DFT results

Cl2IK3 [#164], (11-20) surface plane, 9.2 Å film by LDA -> calculated E_gap 3.39 eV
Cu3La2Si [#194], (10-10) surface plane, 4.8 Å film by HSE06 -> calculated E_gap 0.00 eV
TaCu2Zn3 [P4/mmm] by HSEsol+SOC -> calculated E_gap 0.00 eV
Co3FeNi2 [#12] by HSE06 -> calculated E_gap 0.00 eV
O4Sr2Zr [#55], (010) surface plane, 10.2 Å film by mTASK (remark: doubtful: the result may have an error that comes from the set-up or the analysis) -> calculated E_gap 4.01 eV
Pt, (10-10)-oriented slab, about 10 Å thick, with Rh for the outermost Pt by HSE06 -> calculated E_gap 0.00 eV
GdRu2B2 [Fddd], (001) surface, 4.9 Å film by PBEsol+U+SOC -> calculated E_gap 0.00 eV
Li2Nb2Se3S [P3m1], (11-20) surface, 8.6 Å film by vdW-DF3-opt2 (remark: doubtful: the gap is so narrow that the bands may be crossed or inverted) -> calculated E_gap 0.11 eV
antiferroelectric NaCN [Pmmn] by TASK -> calculated E_gap 6.29 eV
BCaGaO6Sn [#146] by evGW0@PBEsol -> calculated E_gap 5.25 eV
Ge3Mn5 [#229] by TM -> calculated E_gap 0.00 eV [experimental value: Ge3Mn5 (P63/mcm): band gap 0 eV (metallic, no gap)]
BaSrLaFeO6 [F-43m] by B1WC (remark: not the ground state) -> calculated E_gap 2.02 eV
BGa2N3 [#44], (100) surface plane, 7.4 Å film by HSE06 -> calculated E_gap 2.96 eV
CoPt3 [#221] by HSE06 -> calculated E_gap 0.00 eV
ordered TaSe0.75S1.25 [#8] by SCAN+rVV10 -> calculated E_gap 0.00 eV
tetragonal Si3V5 by HSE06 -> calculated E_gap 0.00 eV [experimental value: band gap 0 eV (metallic, no gap)]